DFT results

Formula & Symmetry & Case & measured & Functional & Remark & Result \\
\hline
tetragonal LaFeCoB$_{2}$ & I$\bar{4}$m2 & neutral La-on-Fe antisite, 25-atom host supercell & - & HSE06 & doubtful: the average over energy may be far from the value at the Fermi level itself, and can even change the other way & density of states within about 0.4 eV of the Fermi energy 0.305 states/eV per atom \\
monoclinic NaC$_{2}$O$_{2}$ & P2$_{1}$/c & neutral vacancy on the Na sublattice, 40-atom host supercell & - & HSE06 & - & theoretical largest gap near E$_{F}$ 3.508 eV; theoretical HOMO-LUMO gap 0.052 eV; total spin magnetic moment of the cell 1 μ_B; highest spin moment of any atom 0.090 μ_B \\
rhombohedral Ca$_{2}$Mg$_{4}$Zn(0001) slab & R$\bar{3}$m & 22.2 Å thick film & - & r2SCAN & - & density of states within about 0.2 eV of the Fermi energy 0.549 states/eV per atom \\
Sr3Ni4Cu4 & I-42m & Au substituting for Cu, 1 in 12 & - & HSE06 & - & density of states within about 0.4 eV of the Fermi energy 0.257 states/eV per atom \\
hexagonal Zr$_{6}$FeAl$_{2}$ & P$\bar{6}$2m & neutral Fe-on-Al antisite, 27-atom host supercell & - & MS-B86bl & - & density of states within about 0.4 eV of the Fermi energy 1.096 states/eV per atom \\
Cu$_{2}$MoBr$_{6}$ & - & Cl-on-Br substitution in a sheet, 1-in-24 replacement & - & PBEsol & - & substitutional energy -0.30 eV \\
orthorhombic Y$_{2}$LuNi$_{3}$In$_{3}$ & Amm2 & - & - & r2SCAN & - & mass per unit volume 8.174 g/cm^3; average nearest-neighbour interatomic distance 2.766 Å; lattice parameter a 3.736 Å; b lattice parameter 12.81 Å; unit-cell parameter c 7.413 Å; average bond length from Y to its 11 closest atoms 3.091 Å \\
CsPdTe & C2/m & (010) surface, 9.1 Å film & - & r2SCAN & - & theoretical band gap 0.34 eV \\
trigonal LaAgSeSO$_{8}$ & P3m1 & - & - & HSE06 & - & theoretical band gap 4.86 eV \\
orthorhombic Pd$_{2}$PtSn$_{2}$(100) slab & Cmc2$_{1}$ & 8.6 Å thick film & - & PBEsol & - & workfunction 4.66 eV \\
Sb8Te3 & C2/m & neutral Sb interstitial, 33-atom cell & - & HSEsol & - & density of states within about 0.4 eV of the Fermi energy 0.232 states/eV per atom \\
layered perovskite strontium orthotitanate & - & Ce-on-Ti substitution, 1-in-5 replacement & undoped Sr2TiO4 (Ruddlesden-Popper n=1 layered perovskite, tetragonal, I4/mmm): band gap 3.33 eV (powder, UV-Vis diffuse reflectance) & HISS & - & theoretical largest gap near E$_{F}$ 4.551 eV; theoretical HOMO-LUMO gap 4.551 eV \\
tetragonal Sc$_{3}$Ru$_{2}$Al & P4/mmm & - & - & r2SCAN & - & theoretical band gap 0.00 eV \\
orthorhombic Fr$_{3}$MnO$_{4}$ & Imm2 & S-on-O substitution (6-fold site), 1-in-16 replacement & - & N12 & - & total spin magnetic moment of the cell 8 μ_B; highest spin moment of any atom 1.510 μ_B \\
rhombohedral YSc$_{5}$InN$_{7}$ & R3m & Ti-on-Sc substitution (site 2 of 5), 1-in-15 replacement & - & HSE06 & doubtful: it includes the strain energy of another functional's geometry & substitutional energy 0.75 eV \\
tetragonal ZrPdIn$_{5}$ & P4/mmm & Ni-on-Pd substitution, 1-in-4 replacement & - & HSE06 & - & density of states within about 0.4 eV of the Fermi energy 0.390 states/eV per atom \\
rhombohedral Hf$_{2}$InN & R3m & - & - & PBEsol & - & Debye temperature Θ$_{D}$ from the average sound velocity 360.6 K \\
Zr2InN & P63/mmc & W substituting for Zr, 6.25% W & - & HSE06 & - & density of states within about 0.4 eV of the Fermi energy 0.330 states/eV per atom \\
cubic lutetium polonide(110) slab & Fm$\bar{3}$m & 13.0 Å thick film & - & HSE06 & - & density of states within about 0.2 eV of the Fermi energy 0.620 states/eV per atom \\
wurtzite-derived zinc antimony nitride & Cmc2$_{1}$ & - & - & PBEsol & - & mass per unit volume 6.327 g/cm^3; average nearest-neighbour interatomic distance 2.001 Å; lattice parameter a 9.969 Å; b lattice parameter 5.742 Å; unit-cell parameter c 5.402 Å; average bond length from Sb to its 4 closest atoms 2.017 Å \\
trigonal ScCoZn & P31m & Ir-on-Co substitution (next to 6 Sc and 3 Zn), 1-in-9 replacement & - & r2SCAN & - & substitutional energy -1.64 eV \\
InAl3As4 & I212121 & neutral Li interstitial, 32-atom cell, from the pure elements & - & MACE-MPA-0 (machine-learned potential) & - & energy of formation -0.35 eV \\
tetragonal Ta$_{8}$Au & I4/mmm & - & - & mTASK & - & density of states within about 0.2 eV of the Fermi energy 0.645 states/eV per atom \\
CsCl-type YbIn & - & neutral interstitial Xe, 32-atom host supercell & - & r2SCAN & - & maximum host-atom displacement 0.968 Å \\